vdW-DF2 gives Lu₂Si₂O₇ [Fd-3m] a calculated bandgap of 4.60 eV. Measurements on Lu2Si2O7 (C2/m) find an optical gap of 7.15 eV (10 K, exciton peak in synchrotron VUV luminescence excitation).
DFT (PBEsol) gives IrO2 [P42/mnm] a ρλ along the c-axis of 15.45 10⁻¹⁶ Ω m².